First-principles data

PBEsol predicts that ordered Sn0.3Ge0.7 in R3m has a formation enthalpy of 0.07 eV atom⁻¹.

MACE-MPA-0 (machine-learned potential) predicts that ZrTiCu2 in P4mm has a formation enthalpy of -0.08 eV atom⁻¹.

r2SCAN gives HfNbO4 in R-3m (remark: doubtful: it includes the strain energy of another functional's geometry) a formation enthalpy of -3.11 eV atom⁻¹.

In experiments on Al2SiO5 (sillimanite, Pnma), the formation enthalpy is -2584 kJ/mol (298 K). optB88-vdW predicts that Al2SiO5 in C2/c (remark: doubtful: it includes the strain energy of another functional's geometry) has a formation enthalpy of -3.11 eV atom⁻¹.

Measurements on PbSe (Fm-3m) find a formation enthalpy of -99.26 kJ/mol (powder, oxide-melt solution calorimetry). LDA gives PbSe in Cmcm a formation enthalpy of -0.48 eV atom⁻¹.

PBE+D3(BJ) predicts that MgSnO2 in P4/nmm has a formation enthalpy of -1.89 eV atom⁻¹.

MACE-MPA-0 (machine-learned potential) gives W3ZrSe8 in P-6m2 (remark: doubtful: it includes the strain energy of another functional's geometry) a formation enthalpy of -0.65 eV atom⁻¹.

LDA predicts that MoTiTe4 in P-6m2 (remark: doubtful: it includes the strain energy of another functional's geometry) has a formation enthalpy of -0.43 eV atom⁻¹.

LDA gives Zr2SeTe3 in P-3m1 (P-3m1 order with 5% unlike pairs) (remark: doubtful: it includes the strain energy of another functional's geometry) a formation enthalpy of -0.92 eV atom⁻¹.

LDA predicts that FeNi in R-3m has a formation enthalpy of 0.02 eV atom⁻¹.

LAK predicts that AgCu2Sn in R3m (remark: doubtful: it includes the strain energy of another functional's geometry) has a formation enthalpy of 0.20 eV atom⁻¹.

Experimentally, YAs (Fm-3m) has a formation enthalpy of -77.4 kcal/mol, or -1.68 eV/atom (NaCl structure). revTPSS gives rock-salt YAs in Fm-3m (remark: doubtful: it includes the strain energy of another functional's geometry) a formation enthalpy of -1.67 eV atom⁻¹.

Experimentally, HAlO2 (boehmite, Cmcm) has a formation enthalpy of -987.4 kJ/mol (298 K). MACE-MPA-0+D3(BJ) (machine-learned potential) predicts that delta-HAlO2 in Pnnm has a formation enthalpy of -2.51 eV atom⁻¹.

PBE predicts that Pd5BiSn in R3m has a formation enthalpy of -0.27 eV atom⁻¹.

PW91 predicts that TaNbO5 in Pm has a formation enthalpy of -2.77 eV atom⁻¹.

PBEsol predicts that Cd2Ge2N3Cl3 in R3 has a formation enthalpy of -0.26 eV atom⁻¹.

PBE gives MoSb in P-6m2 a formation enthalpy of 0.25 eV atom⁻¹.

PBE+D4 predicts that KMgLuH6 in P3m1 (remark: doubtful: it includes the strain energy of another functional's geometry) has a formation enthalpy of -0.19 eV atom⁻¹.

AM05 predicts that Ga2Te5 in I4/m has a formation enthalpy of -0.23 eV atom⁻¹.

MACE-MPA-0+D3(BJ) (machine-learned potential) gives Ba2SnPbO6 in Fm-3m a formation enthalpy of -2.19 eV atom⁻¹.

PET-OMAD-S (machine-learned potential) predicts that ordered TiGeSe0.5S0.5 in P4mm has a formation enthalpy of -0.92 eV atom⁻¹.

LDA predicts that Zr2SnMoTe8 in P2/m (remark: not the ground state; doubtful: it includes the strain energy of another functional's geometry) has a formation enthalpy of -0.43 eV atom⁻¹.

In experiments on ZnSe2O5 (Pbcn), the formation enthalpy is -888.3 kJ/mol, or -1.151 eV/atom (single crystal, 298.15 K, solution calorimetry). PBEsol gives ZnSe2O5 in Pbcn a formation enthalpy of -1.00 eV atom⁻¹.

PBE predicts that LaPdIn2 in Cmmm (remark: doubtful: it includes the strain energy of another functional's geometry) has a formation enthalpy of -0.61 eV atom⁻¹.